{"formula": "triclinic CdHg6Te7", "sg": "P1", "case": "Cd_Hg[0] (site 4 of 6), 28-atom simulation cell", "xc": "HSE", "computed largest spacing between adjacent energy levels near the Fermi level [eV]": 0.300, "computed E_gap (HOMO-LUMO) [eV]": 0.300}
{"formula": "monoclinic CsThS2F", "sg": "P21/m", "case": "(010) facet, slab thickness = 10.4 Å", "xc": "SOGGA", "E_vac − E_CBM [eV]": 2.32}
{"formula": "tetragonal Sc4ZrNi5", "sg": "P4/mmm", "case": "(110) facet, slab thickness = 4.4 Å", "xc": "HSE", "remark": "doubtful: it includes the strain energy of another functional's geometry", "surface energy γ [J m-2]": 1.27}
{"formula": "orthorhombic La3Pd", "sg": "Cmcm", "case": "V_La[0] (15-fold site), 24-atom cell, Pd-rich growth conditions", "xc": "r²SCAN", "energy of formation [eV]": 1.47}
{"formula": "BaGe2", "sg": "Pnma", "case": "La substituting for Ba (9-fold site), 1 in 16", "xc": "PET-OMat-S (machine-learned potential)", "substitutional energy [eV]": -0.08}
{"formula": "tetragonal MnRh2S4", "sg": "I41/amd", "case": "Pd_Rh, substituted fraction x = 1/8", "xc": "MACE-MPA-0 (machine-learned potential)", "substitutional energy [eV]": 0.54}
{"formula": "tetragonal Pt4GaSn", "sg": "P4/mmm", "case": "Pt_Ga[0], 24-atom simulation cell", "xc": "HSE", "D(E) averaged from about 0.4 eV below to about 0.4 eV above E_F [states/eV per atom]": 0.382}
{"formula": "monoclinic InGa4Al3Sb8", "sg": "Cm", "case": "Se_Sb (site 2 of 8), substituted fraction x = 1/24", "xc": "rev-vdW-DF2", "remark": "doubtful: it includes the strain energy of another functional's geometry", "substitutional energy [eV]": -0.72}
{"formula": "trigonal CsHgAlF6", "sg": "P312", "case": "H_i[0], 27-atom cell, chemical potentials of the pure elements", "xc": "GGA-PBEsol", "energy of formation [eV]": 0.26}
{"formula": "In4GeS3", "sg": "Pmmn", "xc": "r²SCAN", "D(E) averaged from about 0.4 eV below to about 0.4 eV above E_F [states/eV per atom]": 0.225}
{"formula": "rhombohedral Sc4InAl2N7", "sg": "R-3m", "case": "Zn_Al, 25% Zn doping", "xc": "GGA-PBEsol", "remark": "doubtful", "net spin magnetisation per cell [Bohr magnetons]": 0.294, "max. atomic spin moment m_s [Bohr magnetons]": 0.136}
{"formula": "BaAg2In2", "sg": "P4/nmm", "case": "(100) surface, 4.8 Å film", "xc": "PET-OMAD-S (machine-learned potential)", "remark": "doubtful: the cells may differ in a second way, such as a distortion that only some of them made, so their differences needn't come from the stated change", "surface energy γ [J m-2]": 0.65}
{"formula": "monoclinic PtTa2S6", "sg": "C2/m", "case": "nanosheet, 2 monolayers", "xc": "rVV10", "work function φ [eV]": 5.67}
{"formula": "Sn3Cl8", "sg": "P21/c", "xc": "HSE", "remark": "doubtful: it includes the strain energy of another functional's geometry", "enthalpy of formation [eV/atom]": -0.98}
{"formula": "orthorhombic InTiF5", "sg": "Imm2", "case": "(010) facet, slab thickness = 8.9 Å", "xc": "r²SCAN", "ionization potential (IP) [eV]": 7.05}
{"formula": "monoclinic Fe3Pt4Ni2", "sg": "C2/m", "xc": "OFR2", "computed band-gap energy [eV]": 0.00}
{"formula": "A15 Nb3Pt", "sg": "Pm-3n", "case": "Ni_Pt, 12.5% Ni doping", "xc": "HSE", "remark": "doubtful: the average over energy may be far from the value at the Fermi level itself, and can even change the other way", "D(E) averaged from about 0.4 eV below to about 0.4 eV above E_F [states/eV per atom]": 0.839}
{"formula": "monoclinic Ge2SiC", "sg": "Pm", "xc": "HSE", "D(E) averaged from about 0.4 eV below to about 0.4 eV above E_F [states/eV per atom]": 0.042}
{"formula": "tetragonal Hf2TiCrN4", "sg": "I-4m2", "case": "Fe_Cr, substituted fraction x = 1/4", "xc": "PET-OMat-S (machine-learned potential)", "substitutional energy [eV]": 0.43}
{"formula": "monoclinic HfNb3Pt4Ge4", "sg": "Pm", "xc": "r²SCAN", "enthalpy of formation [eV/atom]": -0.69}
{"formula": "cubic CaAg2In", "sg": "Fm-3m", "case": "(110) facet, slab thickness = 7.3 Å", "xc": "GGA-PBEsol", "work function φ [eV]": 3.56}
{"formula": "tetragonal MgPtPd2", "sg": "P4/mmm", "case": "Li_Pd, substituted fraction x = 1/16", "xc": "HSE03", "D(E) averaged from about 0.4 eV below to about 0.4 eV above E_F [states/eV per atom]": 0.568}
{"formula": "carlfriesite (CaTe3O8)", "xc": "r²SCAN", "computed largest spacing between adjacent energy levels near the Fermi level [eV]": 2.925, "computed E_gap (HOMO-LUMO) [eV]": 2.925}
{"formula": "cubic strontium iron niobate (Sr2FeNbO6)", "sg": "Fm-3m", "case": "Cd_Fe, substituted fraction x = 1/4", "xc": "optPBE-vdW", "remark": "doubtful: it includes the strain energy of another functional's geometry", "substitutional energy [eV]": 2.40}
{"formula": "orthorhombic Rb2MgZnAu2Te4", "sg": "C222", "xc": "PBEsol+D3", "remark": "doubtful: it includes the strain energy of another functional's geometry", "enthalpy of formation [eV/atom]": -0.57}
{"formula": "rhombohedral Ba3MoO6", "sg": "R-3", "case": "S_O (site 1 of 2), substituted fraction x = 1/24", "xc": "HISS", "computed largest spacing between adjacent energy levels near the Fermi level [eV]": 3.700, "computed E_gap (HOMO-LUMO) [eV]": 3.700}
{"formula": "cubic lithium orthotantalate (Li3TaO4)", "sg": "I-43m", "case": "V_O[0] (next to 5 Li and 1 Ta), 32-atom simulation cell", "experiment": "undoped Li3TaO4 (alloy, Fm-3m): band gap = 4.65 eV", "xc": "DD-r2SCANH", "computed largest spacing between adjacent energy levels near the Fermi level [eV]": 3.954, "computed E_gap (HOMO-LUMO) [eV]": 2.963}
{"formula": "triclinic HgPF6Br", "sg": "P1", "case": "nanosheet, layer number N = 1", "xc": "rVV10", "remark": "doubtful", "E_vac − E_CBM [eV]": 7.60}
{"formula": "RaPo", "sg": "Fm-3m", "xc": "HSE12", "m_e* [m_0]": 0.14}
{"formula": "tetragonal Fe5CoPt2", "sg": "I4/mmm", "case": "V_Co[0], 32-atom cell, chemical potentials of the pure elements", "xc": "PET-OMat-S (machine-learned potential)", "energy of formation [eV]": 1.50}
{"formula": "monoclinic Ti3GaC", "sg": "C2/m", "case": "Mg_Ti (next to 1 C), substituted fraction x = 1/18", "xc": "r2SCAN+rVV10", "D(E) averaged from about 0.4 eV below to about 0.4 eV above E_F [states/eV per atom]": 0.659}
{"formula": "rhombohedral InGaPAs", "sg": "R3m", "case": "V_As[0] (site 2 of 4), 48-atom simulation cell", "xc": "TM", "remark": "doubtful: the moment doesn't fit the electron count, so bands are partly filled on this k-mesh", "net spin magnetisation per cell [Bohr magnetons]": 0.750, "max. atomic spin moment m_s [Bohr magnetons]": 0.083}